{"compound": "baddeleyite-type titania(1 0 0) slab", "system": "9.4 Å thick film", "experiment": "TiO2 (anatase, I41/amd): ionisation energy = 7.3 eV (valence band maximum relative to vacuum)", "method": "PBE", "IP [eV]": 7.60}
{"compound": "HfSiO4", "space_group": "Cmmm", "system": "(010) surface, 6.5 Å film", "method": "LDA", "IP [eV]": 7.65}
{"compound": "wurtzite cadmium(II) sulfide(10-10) slab", "system": "7.1 Å thick film", "experiment": "CdS (P63mc): ionisation energy = 7.26 eV (photoemission)", "method": "PBEsol", "IP [eV]": 5.92}
{"compound": "B1 strontia(1 1 0) slab", "system": "5.4 Å thick film", "method": "HSE06", "IP [eV]": 3.63}